First-principles data

Al3 As1 P2 (Pmn2$_1$)
functional: HSE06@PBE
calculated VBM–CBM gap: 1.99 eV

alpha-AlF$_3$, substitutional cobalt impurity at the aluminum site (CoAl), 1 of 8 replaced
functional: LDA
total magnetization of the cell: 4 μB
maximum local spin moment: 3.168 μB

Bi1 Sb1 Se3, neutral bismuth vacancy (VBi) in a sheet, 35-site supercell
functional: revTPSS
remark: doubtful
WF: 5.65 eV

chalcopyrite ZnSnAs2 (I-42d)
functional: r2SCAN
formation energy: -0.27 eV atom⁻¹
measured: formation enthalpy -58.6 kJ/mol

C5 Nb2 Ta3 (Cm)
functional: PBEsol
lattice constant a: 12.59 Å
b-axis length: 3.026 Å
c: 5.965 Å
crystal density: 11.55 g/cm3
nearest-neighbor distance averaged over all atoms: 2.252 Å
conventional-cell β: 94.04 °

Cd3SeTe2 (C2), neutral Se vacancy, 24-atom cell
functional: optB88-vdW
density of states within about 0.4 eV of the Fermi energy: 0.034 states/eV per atom

As4 Ta1 W1 (Cm)
functional: r2SCAN
density of states within about 0.4 eV of the Fermi energy: 0.398 states/eV per atom

In4As3P (P-43m), neutral O interstitial, 32-atom cell, from the pure elements
functional: SevenNet-0 (machine-learned potential)
formation energy: -1.23 eV

Se3 Te1 Zn4 (P$\bar{4}$3m), neutral selenium vacancy (VSe), 32 atoms per supercell, pure elements as reference
functional: PET-OMat-S (machine-learned potential)
formation energy: 3.10 eV

Cr1 Ni1 O4 (Cmcm), substitutional niobium impurity at the chromium site (NbCr), dopant: Nb, 25%
functional: PBEsol
total magnetization of the cell: 6.999 μB
maximum local spin moment: 1.279 μB

C1 Hf4 N3 (Pm$\bar{3}$m), neutral hydrogen interstitial (H$_{\mathrm{i}}$), 32-site supercell
functional: PBE
density of states within about 0.4 eV of the Fermi energy: 0.269 states/eV per atom

Al1 Ga1 In2 O6 (R3)
functional: PBEsol
E$_{mix}$ (ref. InGaO$_3$ and InAlO$_3$, both R32): -1.161 meV/atom

Pb3 S2 Se1 (Immm), (010) facet, slab thickness = 12.0 Å
functional: PBEsol
nearest-neighbor distance averaged over all atoms: 2.778 Å
film thickness measured between the outermost atomic centers: 9.159 Å
shortest nearest-neighbor distance: 2.730 Å

6R-TaSe2 (R3m), sheet, 1 layer
functional: PBE
WF: 4.63 eV
measured: TaSe2 (P63/mmc): work function 5.5 eV (film, 4 layers, in-situ ultraviolet photoemission)

pyrite-type PdAs$_2$
functional: r2SCAN
formation energy: -0.36 eV atom⁻¹

Tc (Fm-3m), (001) surface, 15.5 Å film
functional: PBE+rVV10L
WF: 4.64 eV
measured: Tc (P63/mmc): work function 4.88 eV (polycrystal)

Ga1 Ni2 Sb1 (Pmn2$_1$), (100) facet, slab thickness = 5.5 Å
functional: PBE
WF: 4.52 eV

PdNiGeSi (Pmn21), (100) surface, 3.4 Å film
functional: AM05
density of states within about 0.2 eV of the Fermi energy: 0.486 states/eV per atom

Ge1 S1, 2D sheet
functional: revPBE
calculated VBM–CBM gap: 1.96 eV

MoPt2-type VPt$_2$
functional: PBE
lattice constant a: 2.744 Å
b-axis length: 3.826 Å
c: 8.412 Å
crystal density: 16.59 g/cm3
nearest-neighbor distance averaged over all atoms: 2.707 Å
shortest nearest-neighbor distance: 2.703 Å
measured: a = 2.73, b = 3.8, c = 8.323 Å (diffraction, on the paper's own axes)

HfZrN2 (P-6m2), (11-20) surface, 4.7 Å film
functional: PBEsol
surface energy per unit area: 2.80 J m-2

Al2 Ga1 N3 (Cm), neutral nitrogen vacancy (VN) (site 3 of 6), 36 atoms per supercell, pure elements as reference
functional: SevenNet-l3i5 (machine-learned potential)
formation energy: 5.77 eV

Cl2 In1 Te2 Y1 (Pc)
functional: PBE+D3(BJ)
formation energy: -1.26 eV atom⁻¹

Ba1 O1 S1 Zn1 (Cmcm), (100) facet, slab thickness = 7.8 Å
functional: HSEsol
calculated direct gap E$_g$,dir: 3.193 eV